Crystal & Symmetry & Case & Theory & Remark & Result & experiment \\
\hline
CuInI$_{4}$ & C2/m & at 8 GPa & r²SCAN+D3(BJ) & - & lattice constant a 12.62 Å; lattice constant b 3.910 Å; lattice constant c 6.737 Å; density 6.964 g/cm³; mean distance to the nearest neighbour 2.757 Å; shortest distance from Cu to its first shell of neighbours 2.740 Å & - \\
MgRuCuZn & Pmmm & - & DFT-r2SCAN & - & lattice constant a 3.389 Å; lattice constant b 3.986 Å; lattice constant c 4.060 Å; density 7.700 g/cm³; mean distance to the nearest neighbour 2.616 Å; shortest distance from Zn to its first shell of neighbours 2.616 Å & - \\
magnesium indium selenide (MgIn$_{2}$Se$_{4}$) & P$\bar{4}$2m & - & DFT-HSE06 & - & lattice constant a 5.818 Å; lattice constant c 5.953 Å; density 4.696 g/cm³; mean distance to the nearest neighbour 2.590 Å & - \\
Y$_{3}$MnAl$_{3}$SiGe & P$\bar{6}$ & spins alternating (0001) planes & DFT-PBEsol & - & lattice constant a 6.866 Å; lattice constant c 4.177 Å; density 4.901 g/cm³; mean distance to the nearest neighbour 2.715 Å & - \\
Co$_{4}$RhNiAl$_{6}$ & Imm2 & +1% uniaxial strain along [001] & DFT-PBEsol & - & lattice constant a 4.051 Å; lattice constant b 5.673 Å; lattice constant c 12.27 Å; density 6.587 g/cm³; mean distance to the nearest neighbour 2.456 Å; shortest distance from Rh to its first shell of neighbours 2.499 Å & - \\
Ba3Ta2CrO9 & P-3m1 & +1% uniaxial strain along [0001] & DFT-r2SCAN & - & lattice constant a 5.710 Å; lattice constant c 7.092 Å; density 8.042 g/cm³; mean distance to the nearest neighbour 2.177 Å; shortest distance from Cr to its first shell of neighbours 2.041 Å; longest distance from Cr to its first shell of neighbours 2.041 Å & - \\
HfZrMo$_{4}$O$_{16}$ & C2/m & +1% uniaxial strain along [100] & DFT-PBEsol & - & lattice constant a 14.84 Å; lattice constant b 5.956 Å; lattice constant c 9.796 Å; density 4.167 g/cm³; mean distance to the nearest neighbour 1.793 Å; shortest distance from Zr to its first shell of neighbours 2.068 Å & - \\
Sc$_{4}$ZrN$_{5}$ & I4/m & - & DFT-r2SCAN & - & lattice constant a 7.137 Å; lattice constant c 4.510 Å; density 4.930 g/cm³; mean distance to the nearest neighbour 2.246 Å; shortest distance from N to its first shell of neighbours 2.245 Å; longest distance from N to its first shell of neighbours 2.268 Å & - \\
Cr$_{6}$Al$_{2}$GaB$_{6}$ & C2/m & +3% biaxial strain in the (100) plane & DFT-r2SCAN & - & lattice constant a 6.482 Å; lattice constant b 11.31 Å; lattice constant c 4.248 Å; density 5.662 g/cm³; mean distance to the nearest neighbour 2.025 Å; shortest distance from Al to its first shell of neighbours 2.323 Å & - \\
Ag6AsPS6 & R3 & - & DFT-r2SCAN & - & lattice constant a 10.59 Å; lattice constant c 9.252 Å; density 5.238 g/cm³; mean distance to the nearest neighbour 2.308 Å; shortest distance from As to its first shell of neighbours 2.283 Å; longest distance from As to its first shell of neighbours 2.283 Å & - \\
CoIrSb$_{2}$O$_{8}$ & P$\bar{1}$ & +0.75% biaxial strain in the (010) plane & DFT-r2SCAN & - & lattice constant a 4.589 Å; lattice constant b 5.267 Å; lattice constant c 6.015 Å; density 7.638 g/cm³; mean distance to the nearest neighbour 1.922 Å; shortest distance from O to its first shell of neighbours 1.850 Å & - \\
cubic BaMoO$_{3}$ & - & - & DFT-r2SCAN & - & lattice constant a 4.039 Å; density 7.090 g/cm³; mean distance to the nearest neighbour 2.187 Å & a = 4.04 Å (cubic perovskite), density = 7.079 g/cm³ (perovskite type, X-ray cell volume) \\
UCo$_{5}$Si$_{3}$ & P4/mmm & +1.5% biaxial strain in the (001) plane & DFT-PBEsol & - & lattice constant a 3.907 Å; lattice constant c 7.403 Å; density 9.065 g/cm³; mean distance to the nearest neighbour 2.379 Å; shortest distance from Si to its first shell of neighbours 2.275 Å; longest distance from Si to its first shell of neighbours 2.526 Å & - \\
HgCl2 & Pnma & - & HSE06+D3 & - & lattice constant a 12.86 Å; lattice constant c 4.425 Å; density 5.134 g/cm³; mean distance to the nearest neighbour 2.293 Å; shortest distance from Hg to another atom 2.291 Å & a = 12.776, b = 5.986, c = 4.333 Å (on the paper's own axes), density = 5.44 g/cm³ \\
B20 chromium monosilicide & - & +3% biaxial strain in the (111) plane & DFT-r2SCAN & - & lattice constant a 4.619 Å; density 5.407 g/cm³; mean distance to the nearest neighbour 2.312 Å; shortest distance from Cr to its first shell of neighbours 2.269 Å; longest distance from Cr to its first shell of neighbours 2.941 Å; strain normal to the (111) plane -2.057 % & unstrained CrSi (B20 (FeSi type), P213): a = 4.629 Å (X-ray diffraction); unstrained CrSi (cubic, P213): density = 5.43 g/cm³ (theoretical density) \\
HfSn2SiO8 & Pmmn & - & DFT-r2SCAN & - & lattice constant a 6.543 Å; lattice constant b 6.563 Å; lattice constant c 6.167 Å; density 7.173 g/cm³; mean distance to the nearest neighbour 1.905 Å & - \\
hexagonal Laves phase Mn$_{2}$Co$_{3}$Ge & P6$_{3}$/mmc & -1% biaxial strain in the (11-20) plane & DFT-r2SCAN & - & lattice constant a 4.742 Å; lattice constant c 7.715 Å; density 7.877 g/cm³; mean distance to the nearest neighbour 2.450 Å; shortest distance from Mn to its first shell of neighbours 2.747 Å; longest distance from Mn to its first shell of neighbours 2.957 Å & unstrained Mn2Co3Ge (λ1, MgZn2 type, P63/mmc): a = 4.803, c = 7.739 Å \\
C$_{6}$H$_{2}$Cl$_{4}$ & P2$_{1}$/c & - & rVV10 & - & lattice constant a 4.764 Å; lattice constant b 10.84 Å; lattice constant c 7.507 Å; density 1.927 g/cm³; mean distance to the nearest neighbour 1.408 Å; β of the conventional cell 106.3 ° & a = 3.796, b = 10.518 Å (single crystal, 173 K, single-crystal X-ray diffraction, on the paper's own axes) \\
Y2NiAl4Ge2 & I4/mmm & - & DFT-r2SCAN & - & lattice constant a 4.129 Å; lattice constant c 19.31 Å; density 4.940 g/cm³; mean distance to the nearest neighbour 2.620 Å; shortest distance from Al to its first shell of neighbours 2.437 Å; longest distance from Al to its first shell of neighbours 3.091 Å & a = 4.137 Å (polycrystal, powder XRD) \\
PuIn$_{3}$ & P4/mmm & +1.6% biaxial strain in the (001) plane & DFT-PBEsol & not the ground state & lattice constant a 4.647 Å; lattice constant c 4.520 Å; density 10.01 g/cm³; mean distance to the nearest neighbour 3.241 Å; shortest distance from In to its first shell of neighbours 3.241 Å; longest distance from In to its first shell of neighbours 3.286 Å & unstrained PuIn3 (partially ordered AuCu3 type, Pm-3m): density = 9.9 g/cm³ (X-ray) \\
NaGaCr$_{2}$O$_{8}$ & C2/m & +2.4% biaxial strain in the (100) plane & DFT-HSE06 & - & lattice constant a 8.448 Å; lattice constant b 5.578 Å; lattice constant c 7.120 Å; density 3.215 g/cm³; mean distance to the nearest neighbour 1.718 Å; shortest distance from Ga to its first shell of neighbours 1.957 Å & - \\
Sr$_{2}$MgPd$_{4}$Sb$_{3}$ & P$\bar{4}$m2 & - & DFT-r2SCAN & - & lattice constant a 4.592 Å; lattice constant c 10.82 Å; density 7.209 g/cm³; mean distance to the nearest neighbour 2.817 Å; shortest distance from Pd to its first shell of neighbours 2.631 Å; longest distance from Pd to its first shell of neighbours 2.690 Å & - \\
Cs2KYBr6 & Fm-3m, no. 225 & - & DFT-HSE06 & - & lattice constant a 11.86 Å; density 3.475 g/cm³; mean distance to the nearest neighbour 3.099 Å; shortest distance from K to its first shell of neighbours 3.153 Å; longest distance from K to its first shell of neighbours 3.153 Å & - \\
C$_{4}$H$_{20}$B$_{4}$Cl$_{2}$N$_{2}$O$_{6}$ & P$\bar{1}$ & - & HSE06+D3 & - & lattice constant a 5.246 Å; lattice constant b 8.567 Å; lattice constant c 9.146 Å; density 1.420 g/cm³; mean distance to the nearest neighbour 1.152 Å; shortest distance from H to its first shell of neighbours 0.981 Å & - \\